Formula	Symmetry	Case	Theory	Remark	Result	measured
Sr4BiMoH4	Cmmm	-	MACE-MPA-0 (machine-learned potential)	-	V/N 23.2 Å^3/atom	-
Rh2ZnGe	P4/mmm	-	hybrid DFT (HSE06)	-	θD from the mean sound velocity 312.0 K	-
CaMg2S3	Immm	-	vdW-DF	-	enthalpy of formation -1.92 eV per atom	-
HfZr3Ge2N2	P3m1	-	DFT (r2SCAN)	-	phonon-limited basal-plane resistivity at 300 K 18.95 micro-ohm cm; phonon contribution to the c-axis resistivity at 300 K 47.78 micro-ohm cm; λep 0.640; electron mean free path at 300 K 5.031 nm	-
MgZnSn2O6	Imm2	-	DFT (LDA)	-	theoretical band-gap energy 0.90 eV	-
W3TiC4	P-6m2	-	DFT (r2SCAN)	doubtful: two programs disagree under PBEsol	density of states within about 0.2 eV of the Fermi energy 0.310 states/eV per atom; maximum spin magnetic moment on a single atom 0.378 Bohr magnetons	-
Na2K3Br5	C2/m	-	evGW0@r2SCAN	-	theoretical band-gap energy 7.24 eV	-
CsAgAsCl6	C2	-	optB88-vdW	-	V/N 32.8 Å^3/atom	-
NiAs-type BaO	P63/mmc	+1% biaxial strain in the (10-10) plane	DFT (PBEsol)	without LO-TO splitting	highest-frequency Γ mode without LO–TO splitting 421 cm^-1	unstrained BaO (Fm-3m): highest zone-centre phonon = 146 cm⁻¹ (infrared TO mode)
Nb5Ag	Cmmm	[100] axis strained uniaxially by +3%	hybrid DFT (HSE06)	-	theoretical band-gap energy 0.00 eV	-
L12 MnNi3	-	-0.8% (001) biaxial strain	MACE-MPA-0 (machine-learned potential)	-	V/N 11.3 Å^3/atom	unstrained MnNi3 (Pm-3m): volume = 11.60 Å³/atom (diffraction)
chalcopyrite CuBS2	-	-	AM05	-	theoretical band-gap energy 1.63 eV	optical gap = 3.61 eV (at an unstated temperature, by diffuse reflectance, on a powder)